Simulation summary

In3Al3Sb2As4 [P3m1, trigonal] by DFT-HSE06 -> calculated lowest direct band-gap energy E_dir 0.823 eV, reciprocal of the direction-averaged inverse hole effective mass 0.186 m_0, shear modulus (VRH average) 32.71 GPa, E_Hill 82.96 GPa, elastic modulus C11 108.8 GPa, elastic modulus C12 37.71 GPa
rhombohedral InSe, strained +3.38% in shear between [1-100] and [11-20] by HSE06+D3 -> calculated lowest direct band-gap energy E_dir 1.208 eV, E_strain 2.616 meV atom⁻¹, σ_shear 0.829 GPa; vs experiment: unstrained InSe (rhombohedral, R3m): smallest direct gap = 1.35 eV
Ga5Al3Sb4As4 [Amm2] by B1WC -> calculated lowest direct band-gap energy E_dir 0.928 eV
Fr2CuAgTiSe4 [C222, orthorhombic] by DFT-HSE06 -> calculated lowest direct band-gap energy E_dir 2.782 eV
RbSrCO3F [P-6m2, hexagonal], biaxial ε∥ = +2%, (10-10) plane by DFT-HSE06 -> calculated lowest direct band-gap energy E_dir 5.857 eV
Cu2HgGeTe2SSe [Cm], +1.2% uniaxial strain along [001] by DFT-HSE06 (remark: doubtful) -> calculated lowest direct band-gap energy E_dir 0.507 eV
Cs3AuC4N4 [R3c, rhombohedral] by DFT-HSE06 -> calculated lowest direct band-gap energy E_dir 5.470 eV, shear modulus (VRH average) 3.44 GPa, E_Hill 9.34 GPa, elastic modulus C11 13.55 GPa, elastic modulus C12 6.40 GPa, elastic modulus C13 11.32 GPa
magnesium cadmium oxide MgCd2O3 [Immm, orthorhombic] by r2SCAN0 -> calculated lowest direct band-gap energy E_dir 3.488 eV
GaBNAs [P-6m2], +0.5% biaxial strain in the (0001) plane by HSE06+D3(BJ) -> calculated lowest direct band-gap energy E_dir 0.630 eV
magnesium mercury zinc selenide Mg2HgZn5Se8 [P3m1, trigonal] by DFT-r2SCAN -> calculated lowest direct band-gap energy E_dir 1.048 eV
orthorhombic SrZrO3 [Pnma, orthorhombic], biaxial ε∥ = +2%, (001) plane by r2SCAN+D3(BJ)-ATM+SOC -> calculated lowest direct band-gap energy E_dir 4.147 eV
GeSi5 [Imm2, orthorhombic], P = 4 GPa by GFN1-xTB (tight binding) -> calculated lowest direct band-gap energy E_dir 0.715 eV
silver copper indium telluride AgCuIn2Te4 [I-4, tetragonal] by DFT-PBEsol (remark: doubtful: the gap is so narrow that the bands may be crossed or inverted) -> calculated lowest direct band-gap energy E_dir 0.029 eV
BeZn3SSe3 [P3m1, trigonal] by DFT-PBEsol -> calculated lowest direct band-gap energy E_dir 1.767 eV
MgZn3S2Te2 [R3m] by DFT (LDA) -> calculated lowest direct band-gap energy E_dir 0.329 eV
alpha-V2O5, strained +1.5% in shear between [010] and [100] by r2SCAN+D3(BJ)-ATM -> calculated lowest direct band-gap energy E_dir 2.418 eV; vs experiment: unstrained V2O5 (Pmmn): smallest direct gap = 2.3 eV (powder, diffuse reflectance)
GaAl3P2As2 [R3m, rhombohedral] by DFT-HSE06 -> calculated lowest direct band-gap energy E_dir 2.367 eV
NaYAs2O7 [C2, monoclinic], +1% strain applied along the [100] axis by v2-sregTM -> calculated lowest direct band-gap energy E_dir 4.144 eV
TlYS2 [R3m] by OFR2 -> calculated lowest direct band-gap energy E_dir 2.527 eV
vacancy-ordered double perovskite Cs2SnBr6 [Fm-3m] by DD-r2SCANH+SOC -> calculated lowest direct band-gap energy E_dir 3.749 eV
ordered PbSe0.8Te0.2 [I4/mmm, tetragonal] by BEEF-vdW -> calculated lowest direct band-gap energy E_dir 0.403 eV
MgCdSTe [R3m, rhombohedral], biaxial ε∥ = +2%, (0001) plane by GLLB-SC -> calculated lowest direct band-gap energy E_dir 2.243 eV
LiC2HO2 [P-1, triclinic] by HISS -> calculated lowest direct band-gap energy E_dir 5.220 eV
sodium lithium rhodium chloride Na2LiRhCl6 [R3, rhombohedral], under uniaxial strain of +1.6% in the [0001] direction, other dimensions fixed by optB88-vdW -> calculated lowest direct band-gap energy E_dir 1.949 eV